Simulation summary

* vanadium disulfide, freestanding sheet: GGA-PBE (remark: doubtful) lattice constant a 3.196 Å
* orthorhombic Sb2Co2Ga2O9 in Pbam, orthorhombic: PBE+U lattice constant a 7.920 Å, lattice constant b 8.019 Å, lattice constant c 5.857 Å
* orthorhombic MnCu2 in Pnma, orthorhombic, +4.5% uniaxial strain parallel to [100]: GGA-PBE lattice constant a 5.458 Å, lattice constant b 3.515 Å, lattice constant c 7.953 Å, density 7.923 g/cm³, mean distance to the nearest neighbour 2.548 Å, shortest distance from Mn to its first shell of neighbours 2.516 Å
* trigonal ZrWAg2S4 in P3m1, trigonal, at 1 GPa: PBE+D3(BJ) lattice constant a 3.283 Å, lattice constant c 15.39 Å, density 7.157 g/cm³, mean distance to the nearest neighbour 2.457 Å, shortest distance from W to its first shell of neighbours 2.424 Å, longest distance from W to its first shell of neighbours 2.464 Å
* rhombohedral scandium aluminate in R3c, rhombohedral, ε_biax = -1.5% in the (0001) plane: GGA-PBEsol lattice constant a 4.994 Å, lattice constant c 13.30 Å, density 4.159 g/cm³, mean distance to the nearest neighbour 1.897 Å, shortest distance from Al to its first shell of neighbours 1.862 Å, longest distance from Al to its first shell of neighbours 1.956 Å; vs experimental value: unstrained ScAlO3 (perovskite, Pnma): density = 4.28 g/cm³
* BaZnO2 in P3121, +1.5% biaxial strain in the (0001) plane: GGA-PBE lattice constant a 6.059 Å, lattice constant c 6.726 Å, density 5.468 g/cm³, mean distance to the nearest neighbour 2.153 Å, shortest distance from Zn to its first shell of neighbours 1.964 Å, longest distance from Zn to its first shell of neighbours 2.069 Å; vs experimental value: unstrained BaZnO2 (hexagonal, distorted low-quartz type, P3121): a = 5.886 Å
* NbNiSi4 in Amm2, at 4 GPa: GGA-PBE lattice constant a 3.853 Å, lattice constant b 3.392 Å, lattice constant c 12.33 Å, density 5.439 g/cm³, mean distance to the nearest neighbour 2.491 Å, mean distance from the Nb site to its 10 nearest neighbours 2.691 Å
* tetragonal Ce2GaSb4As in I4mm, tetragonal, ε_biax = -3.6% in the (001) plane: r²SCAN lattice constant a 4.271 Å, lattice constant c 21.23 Å, density 7.820 g/cm³, mean distance to the nearest neighbour 3.025 Å, shortest distance from As to its first shell of neighbours 3.023 Å, longest distance from As to its first shell of neighbours 3.523 Å
* tetragonal tungsten digermanide in I4/mmm, tetragonal, at 3 GPa: GGA-PBEsol lattice constant a 3.289 Å, lattice constant c 8.156 Å, density 12.38 g/cm³, mean distance to the nearest neighbour 2.668 Å; vs experimental value: WGe2 (I4/mmm) at ambient pressure: a = 3.32, c = 8.192 Å (powder, diffraction); WGe2 (MoSi2 type, I4/mmm) at ambient pressure: density = 12.1 g/cm³ (X-ray density, Ge-rich limit of homogeneity range, X-ray powder diffraction)
* WMoS3Se in Cm, +3% biaxial strain in the (100) plane: PBE+D3(BJ) lattice constant a 24.05 Å, lattice constant b 3.282 Å, lattice constant c 5.685 Å, density 6.754 g/cm³, mean distance to the nearest neighbour 2.443 Å, shortest distance from W to its first shell of neighbours 2.412 Å
* tetragonal ordered LiTa0.5Nb0.5Se3 in P4/m, tetragonal, at 6 GPa: GGA-PBE lattice constant a 6.590 Å, lattice constant c 4.953 Å, density 5.880 g/cm³, mean distance to the nearest neighbour 2.563 Å, mean distance from the Se site to its 2 nearest neighbours 2.507 Å
* rhombohedral EuPbTe2 in R-3m, rhombohedral: GGA-PBE lattice constant a 4.647 Å, lattice constant c 22.86 Å, density 7.159 g/cm³, mean distance to the nearest neighbour 3.285 Å, shortest distance from Pb to its first shell of neighbours 3.302 Å, longest distance from Pb to its first shell of neighbours 3.302 Å
* monoclinic Mg2Cd3HgTe6 in Cm, monoclinic, ε_biax = +2% in the (100) plane: GGA-PBE lattice constant a 19.75 Å, lattice constant b 4.766 Å, lattice constant c 9.507 Å, density 5.169 g/cm³, mean distance to the nearest neighbour 2.853 Å, shortest distance from Te to its first shell of neighbours 2.833 Å
* trigonal Ge2SiC in P3m1, trigonal, ε_biax = +1.5% in the (0001) plane: GGA-PBE lattice constant a 3.642 Å, lattice constant c 6.044 Å, density 4.434 g/cm³, mean distance to the nearest neighbour 2.140 Å, shortest distance from Si to its first shell of neighbours 2.321 Å, longest distance from Si to its first shell of neighbours 2.432 Å
* cubic ordered SnSe0.75S0.25 in Pm-3m, cubic, ε_biax = +2.4% in the (111) plane: GGA-PBE lattice constant a 6.058 Å, density 5.564 g/cm³, mean distance to the nearest neighbour 3.029 Å, shortest distance from S to its first shell of neighbours 3.029 Å, longest distance from S to its first shell of neighbours 3.029 Å, strain normal to the (111) plane -2.249 %
* hexagonal ordered Co2Si0.25Ge0.75 in P-6m2, hexagonal, at 2.5 GPa: GGA-PBEsol lattice constant a 3.910 Å, lattice constant c 9.782 Å, density 9.198 g/cm³, mean distance to the nearest neighbour 2.311 Å
* trigonal Ca3MnNb2O9 in P-3m1, trigonal: PBE+U lattice constant a 5.690 Å, lattice constant c 7.291 Å
* Zr4O7S in Pmm2: GGA-PBEsol lattice constant a 3.487 Å, lattice constant b 3.749 Å, lattice constant c 12.02 Å, density 5.380 g/cm³, mean distance to the nearest neighbour 2.074 Å
* tetragonal ordered Zn0.5Hg0.5La2Se4 in I-4, tetragonal, ε_biax = +1% in the (001) plane: GGA-PBE lattice constant a 10.09 Å, lattice constant c 8.993 Å, density 5.270 g/cm³, mean distance to the nearest neighbour 2.742 Å, shortest distance from Hg to its first shell of neighbours 2.734 Å, longest distance from Hg to its first shell of neighbours 2.734 Å
* triclinic K2SnSe3 in P-1, triclinic: GGA-PBEsol lattice constant a 6.811 Å, lattice constant b 7.561 Å, lattice constant c 8.670 Å, density 3.654 g/cm³, mean distance to the nearest neighbour 2.791 Å; vs experimental value: density = 3.53 g/cm³ (triclinic, single crystal, calculated from X-ray cell)
* orthorhombic ordered Hf0.5Ti0.5Si2 in Amm2, orthorhombic: GGA-PBE lattice constant a 3.619 Å, lattice constant b 3.612 Å, lattice constant c 14.12 Å, density 6.095 g/cm³, mean distance to the nearest neighbour 2.538 Å, shortest distance from Si to its first shell of neighbours 2.409 Å
* tetragonal ordered PbHf0.5Ti0.5O3 in P4/mmm, tetragonal: GGA-PBEsol lattice constant a 4.041 Å, lattice constant c 7.991 Å, density 9.378 g/cm³, mean distance to the nearest neighbour 2.136 Å, shortest distance from Pb to another atom 2.770 Å
* iron phosphate-II, ε_biax = -2% in the (001) plane: GGA-PBE lattice constant a 5.201 Å, lattice constant b 7.763 Å, lattice constant c 6.561 Å, density 3.782 g/cm³, mean distance to the nearest neighbour 1.605 Å, shortest distance from O to its first shell of neighbours 1.532 Å; vs experimental value: FePO4 (Cmcm): a = 5.231, b = 7.774, c = 6.333 Å (neutron powder diffraction, on the paper's own axes); unstrained FePO4 (ε, orthorhombic, CrVO4 type, Cmcm): density = 3.86 g/cm³ (298 K, average of several determinations, X-ray crystal structure)
* Ni2MnGa in Fm-3m: GGA-PBE lattice constant a 5.808 Å, density 8.204 g/cm³, mean distance to the nearest neighbour 2.515 Å, shortest distance from Ga to its first shell of neighbours 2.515 Å, longest distance from Ga to its first shell of neighbours 2.515 Å; vs experimental value: a = 5.822 Å (L2_1, high-temperature cubic austenite), density = 8.1 g/cm³ (cubic austenite, single crystal, composition close to stoichiometric)